At the r²SCAN level, CrRhIr6 (P4/mmm) shows a heat of formation of -0.1 eV/atom.
At the r2SCAN+rVV10 level, skutterudite Sn3Ir2Te3 (R-3) shows a ratio of bulk to shear moduli (K/G) of 1.66, a speed of longitudinal sound waves of 4.40 km s⁻¹, a vt of 2.55 km s⁻¹, an average sound velocity of 2.83 km s⁻¹, a Debye temp. of 285 K and a κph,min of 0.61 W/(m·K).
At the r²SCAN level, Ca6Ge5N2 (Pmmn) shows an average Bader volume per Ca atom of 14.5 Å³, an average Bader volume per Ge atom of 31.1 Å³ and an average Bader volume per N atom of 19.4 Å³.
At the r²SCAN level, NbV4W5 (P4/mmm) (remark: metallic, and in good metals electrons carry most of the heat) shows a ratio of bulk to shear moduli (K/G) of 4.09, a speed of longitudinal sound waves of 4.99 km s⁻¹, a vt of 2.14 km s⁻¹, an average sound velocity of 2.42 km s⁻¹, a Debye temp. of 293 K and a κph,min of 0.85 W/(m·K).
According to r²SCAN, Sc2NiGeSi (C2/m) has a number of 3d electrons per scandium atom in filled states of 1.9, a Sc 3d-band center vs. EF (occupied states) of -2.04 eV, a number of 3d electrons per nickel atom in filled states of 8.9, a Ni 3d-band center vs. EF (occupied states) of -2.33 eV, a number of 4s electrons per germanium atom in filled states of 1.4 and a Ge 4s-band center vs. EF (occupied states) of -9.04 eV.
At the HSE06 level, TlTaOBr4 (C2) shows a calculated smallest direct band-gap energy Eg,dir of 2.58 eV, a calculated Eg^SOC of 2.08 eV and a calculated smallest same-k valence-to-conduction gap with SOC of 2.46 eV.
At the r²SCAN level, Gd2MoO3(SeO3)3 (P-1) shows a hole effective mass at 21° from [01−1] of 3.5 m_e, a hole effective mass at 19° from the normal to the bc plane of 6.1 m_e and a hole effective mass at 15° from [111] of 9.1 m_e.
According to r2SCAN+rVV10, C22H10N8PtS8 (P-1) has a mean Bader effective charge QB of Pt of 0.29 e, a mean Bader effective charge QB of C of 0.25 e, a mean Bader effective charge QB of N of -1.30 e, a mean Bader effective charge QB of H of 0.07 e and a mean Bader effective charge QB of S of 0.49 e.
At the r2SCAN+rVV10 level, Ac2C2I (C2/c) shows an average Bader volume per Ac atom of 26.8 Å³, an average Bader volume per C atom of 16.4 Å³ and an average Bader volume per I atom of 43.7 Å³.
According to r2SCAN+rVV10 shifted to the HSE06 gap, C12H11Cl2N5O2 (P-1) has a long-wavelength refractive index of 1.78, an ε∞ of 3.15, a real refractive index (589 nm) of 1.83, a long-wavelength Δn of 0.384, a birefringence (λ = 589 nm) of 0.462 and a V-number of 17.
At the r2SCAN+rVV10 shifted to the HSE06 gap level, TlPuSe4 (P4/nbm) shows a real part of the refractive index at 589 nm with the electric field perpendicular to c of 3.16 and a c-axis refractive index at 589 nm of 2.80.
At the r2SCAN shifted to the HSE06 gap level, Tb3InS6 (Pnnm) shows a long-wavelength refractive index of 2.67, an ε∞ of 7.13, a real refractive index (589 nm) of 2.90, a long-wavelength Δn of 0.078, a birefringence (λ = 589 nm) of 0.140 and an optical absorption edge at 1 μm⁻¹ (direct transitions only) of 2.40 eV.
At the r2SCAN+U level, CuIrTeO6 (C2/c) shows a calculated energy gap of 0.0 eV.
According to r²SCAN, Nd3Tl (Pm-3m) has a Nd 5d projected DOS at the Fermi level (states/eV per Nd atom) of 1.04, a Tl 6s projected DOS at the Fermi level (states/eV per Tl atom) of 0.005 and a Tl 6p projected DOS at the Fermi level (states/eV per Tl atom) of 0.31.
At the r2SCAN shifted to the HSE06 gap level, SrAgZnF6 (C2/c) shows a long-wavelength refractive index of 1.54, an ε∞ of 2.36, a real refractive index (589 nm) of 1.56, a long-wavelength Δn of 0.138, a birefringence (λ = 589 nm) of 0.169 and a V-number of 22.
At the r²SCAN level, Cu2ZnSiTe2Se2 (C2) shows a tellurium 5s band centre (filled states only, valence band top at zero) of -11.85 eV, a number of 5p electrons per tellurium atom in filled states of 4.6, a tellurium 5p band centre (filled states only, valence band top at zero) of -3.33 eV, a number of 4p electrons per selenium atom in filled states of 4.8 and a selenium 4p band centre (filled states only, valence band top at zero) of -4.02 eV.
According to r2SCAN+rVV10, Nb2PtTe6 (C2/m) (remark: metallic, and in good metals electrons carry most of the heat) has a ratio of bulk to shear moduli (K/G) of 2.00, a speed of longitudinal sound waves of 2.68 km s⁻¹, a vt of 1.47 km s⁻¹, an average sound velocity of 1.64 km s⁻¹, a Debye temp. of 162 K and a κph,min of 0.34 W/(m·K).
According to r²SCAN, NbN (Fm-3m) has a K0 of 326 GPa. In the lab, it shows a bulk modulus of 319 GPa (on a polycrystal).
At the r²SCAN level, Ag2OF2 (C2/m) shows a heat of formation of -0.9 eV/atom.
According to r²SCAN, GeIrO4 (Cmmm) has a magnetization M of 0.0 Bohr magnetons per atom.
At the r²SCAN level, Ca2CmTaO6 (Pc) shows a net magnetic moment of 7 μB per formula unit and a magnetization of 0.61 T.
At the r²SCAN level, KAcO2 (R-3m) shows a mean Bader effective charge QB of K of 0.81 e, a mean Bader effective charge QB of Ac of 2.16 e and a mean Bader effective charge QB of O of -1.49 e.
According to r2SCAN+rVV10, AgTeSeCl (P21/c) has a number of 4p electrons per selenium atom in filled states of 4.3, a selenium 4p band centre (filled states only, valence band top at zero) of -3.05 eV, a number of 3p electrons per chlorine atom in filled states of 5.6 and a chlorine 3p band centre (filled states only, valence band top at zero) of -2.80 eV.
According to r²SCAN, Y5IrZn4 (P4/mmm) has an Y 4d projected DOS at the Fermi level (states/eV per Y atom) of 0.99, an Ir 5d projected DOS at the Fermi level (states/eV per Ir atom) of 0.59 and a Zn 3d projected DOS at the Fermi level (states/eV per Zn atom) of 0.019.